In2ScN3 (space group P3m1, trigonal) / DFT (r2SCAN) / theoretical lowest direct bandgap: 1.013 eV
Na2ZnBr4 (space group Cmmm, orthorhombic) / DFT (r2SCAN) / theoretical VBM–CBM gap: 3.82 eV
Pt2PdMn3 (space group P3m1, trigonal) / SevenNet-l3i5 (machine-learned potential) (remark: not the ground state; without LO-TO splitting) / highest Γ-point phonon frequency: 429 cm⁻¹
Fe5Co2 (space group C2/m) / EAM (force field) / incompressibility: 180 GPa
NbSn2S3Se3 (space group R3), at 6 GPa / r²SCAN+rVV10 (remark: doubtful: the average over energy may be far from the value at the Fermi level itself, and can even change the other way) / density of states within about 0.2 eV of the Fermi energy: 0.223 states/eV per atom
Mn4Ga2GeC (space group P-3m1, trigonal) / DFT (PBEsol) / heat of formation: -0.11 eV per atom
CoAuAgIn (space group I-4m2, tetragonal), at 6 GPa / AM05 / theoretical VBM–CBM gap: 0.00 eV
Zr2CoNi3Ge3 (space group Amm2, orthorhombic) / DFT (r2SCAN) / density of states within about 0.2 eV of the Fermi energy: 0.621 states/eV per atom
Ti2SnSe6 (space group C2/m, monoclinic) / DFT (LDA) / density of states within about 0.2 eV of the Fermi energy: 0.266 states/eV per atom
Fe2Ga2S5 (space group P-3m1, trigonal) / hybrid DFT (HSE06) (remark: not the ground state; doubtful: it includes the strain energy of another functional's geometry) / heat of formation: -0.77 eV per atom
Si2H8N2 (space group P2_1/c, monoclinic), at 2 GPa / GW (G0W0@HSE06) / theoretical VBM–CBM gap: 5.25 eV
Al4CO4 (aluminum tetraoxycarbide) (space group Cmc2_1, orthorhombic), [100] axis strained uniaxially by -1% / MACE-MPA-0 (machine-learned potential) / E(ε) − E(0): 0.844 meV atom⁻¹ / tension-positive uniaxial stress: -2.140 GPa
Ti2TaMo (space group P4/mmm), on the lattice of Ti2TaFe / DFT (r2SCAN) / density of states within about 0.2 eV of the Fermi energy: 1.271 states/eV per atom / Fermi-surface average of vF: 3.964 10⁵ m/s
HfNbSe2Te2 (space group C2/m, monoclinic), biaxially strained by -1% in the (100) plane / SOGGA11 / density of states within about 0.2 eV of the Fermi energy: 0.477 states/eV per atom
ordered InTe0.5Se0.5 (space group P-3m1, trigonal) / HSE06+D3(BJ) / theoretical lowest direct bandgap: 0.919 eV
Nb2FeNi9 (space group P4/mmm, tetragonal) / SOGGA / density of states within about 0.4 eV of the Fermi energy: 1.133 states/eV per atom / degree of spin polarisation around EF: -26.90 % / maximum spin magnetic moment on a single atom: 2.976 Bohr magnetons
TiNbAlC (space group P-3m1) / DFT (PBEsol) / average volume per atom: 14.0 Å^3/atom
wurtzite beryllium oxide / hybrid DFT (HSE06) / average volume per atom: 6.8 Å^3/atom [experiment: volume = 6.90 Å³/atom (diffraction)]
NiAu2 (space group Cmcm) / TM / average volume per atom: 14.9 Å^3/atom
K2CdSnI6 (space group R3) / AM05 / heat of formation: -1.06 eV per atom
moganite (silica), [100] axis strained uniaxially by -3% / DFT (r2SCAN) / a-axis lattice constant: 13.39 Å / unit-cell parameter b: 4.883 Å / lattice parameter c: 8.635 Å / volumetric mass density: 2.690 g cm⁻³ / mean nearest-neighbour (NN) spacing: 1.610 Å / d_min(O–first shell): 1.607 Å [experiment: unstrained SiO2 (amorphous, fused quartz glass): density = 2.2 g/cm³ (293 K)]
L12 TiPt3, [001] axis strained uniaxially by -0.5% / optB88-vdW (remark: doubtful) / density of states within about 0.2 eV of the Fermi energy: 0.542 states/eV per atom
PbO2 (lead dioxide) (space group I4_1/amd, tetragonal), biaxially strained by +3% in the (100) plane / WC / density of states within about 0.2 eV of the Fermi energy: 0.741 states/eV per atom / E(ε) − E(0): 15.59 meV atom⁻¹ / mean in-plane normal stress in the tension-positive convention: 4.347 GPa
Ag2CuIn2 (space group C2/m, monoclinic) / DFT (PBEsol) / average volume per atom: 18.1 Å^3/atom